First-principles data

HISS run on Zn5Mo (P-62m) finished: calculated energy band gap = 0.00 eV
HSE run on CuRbSe (P63/mmc) finished: calculated energy band gap = 1.30 eV
M11 run on BiAuCs2 (Cmcm), (100) biaxial strain, ε = -3% finished: calculated energy band gap = 5.24 eV
HSEsol run on Ag2ZnSiSe2Te2 (C2), on the lattice of Ag2CdSiSe2Te2 finished: calculated energy band gap = 0.92 eV
MS2 run on GaSrSiH (P3m1), (10-10) biaxial strain, ε = -1.2% finished: calculated energy band gap = 0.67 eV
LDA run on Al5GaP5As (Pmm2), +6.75% shear strain between [001] and [010] finished: calculated energy band gap = 0.94 eV
v2-sregTM run on NiGe2 (nickel digermanide) (Cmce), (010) biaxial strain, ε = +2% finished: calculated energy band gap = 0.00 eV
HSEsol run on BiScSr2O6 (Fm-3m) finished: calculated energy band gap = 4.12 eV
r2SCAN+rVV10 run on CdPb3Se2Te2 (R3m) finished: calculated energy band gap = 0.79 eV
GGA-PBEsol run on ordered Ga0.875Al0.125N (Cm), pressure: 8 GPa finished: calculated energy band gap = 2.38 eV
rSCAN run on Sn2CoLi4S7 (C2) finished: calculated energy band gap = 1.52 eV
r²SCAN run on Nb4CdCaO12 (C2/m), uniaxial [010] strain of -1.5% finished: calculated energy band gap = 3.72 eV
HSE run on Mg2CdZnO4 (Cmmm) finished: calculated energy band gap = 2.57 eV
r2SCAN+D3(BJ) run on Kr (krypton) (P63/mmc) finished: calculated energy band gap = 8.05 eV [lab value: Kr (solid, Fm-3m): band gap 11.7 eV (20 K, optical absorption)]
HSE06+D3(BJ) run on SnH2F2 (C2/c) finished: calculated energy band gap = 6.48 eV
HSE06+D3(BJ) run on Hf3PtSe8 (P1), Cm order (remark: doubtful: a label or description may not fit the structure that was computed) finished: calculated energy band gap = 0.76 eV
GGA-PBEsol run on Sn7S6Se (R-3), (11-20) biaxial strain, ε = +1.5% finished: calculated energy band gap = 0.00 eV
rMS-RPBEl run on Zr2RuN (Immm), at the lattice parameters of TiZr2N finished: calculated energy band gap = 0.00 eV
DD-r2SCANH run on C7H5Br2NO2 (P-1), uniaxial [001] strain of -1% finished: calculated energy band gap = 5.02 eV
HSE run on Nb4Zr (C2/m) finished: calculated energy band gap = 0.00 eV
HSE06+D3(BJ) run on SeO2 (P42/mbc), +2.25% shear strain between [110] and [001] finished: calculated energy band gap = 5.02 eV
GW (G0W0@r2SCAN) run on Pb6CdTe7 (I4/mmm) finished: calculated energy band gap = 0.96 eV
GW (G0W0@HSE06) run on C2H6N10O2 (P-1), pressure: 4.5 GPa finished: calculated energy band gap = 5.78 eV
r²SCAN run on Ga8B4AsPSb10 (Cm) finished: calculated energy band gap = 0.00 eV
LDA run on C8H12O4 (P-1) finished: calculated energy band gap = 3.03 eV
evGW0@r2SCAN run on ZnBa2S3 (Pnma) finished: calculated energy band gap = 3.36 eV [lab value: band gap 3.18 eV (powder, optical absorption spectrum)]
HSE run on Be3ZnTe3S (R3m) finished: calculated energy band gap = 2.58 eV
HSE run on Co2Cu2In2BiSb (P1) finished: calculated energy band gap = 0.00 eV
HISS run on ordered MnSe0.5Te0.5 (P3m1), at the lattice parameters of Cd2SeTe finished: calculated energy band gap = 1.52 eV [lab value: MnSe0.5Te0.5 (alloy, P63mc): band gap 2.7 eV (film, UV-visible optical transmission)]
GGA-PBEsol run on B-tantalum(V) oxide (C2/c), (100) plane strained biaxially by +2%, remaining dimensions unchanged finished: calculated energy band gap = 3.00 eV [lab value: unstrained Ta2O5 (phase not stated): band gap 4.0 eV (approximate)]
GGA-PBEsol run on SrCaTe4 (P4/nbm), -0.8% uniaxial strain along [110] finished: calculated energy band gap = 0.00 eV
HSE run on Zr2Mo2S5Te3 (P3m1) finished: calculated energy band gap = 0.00 eV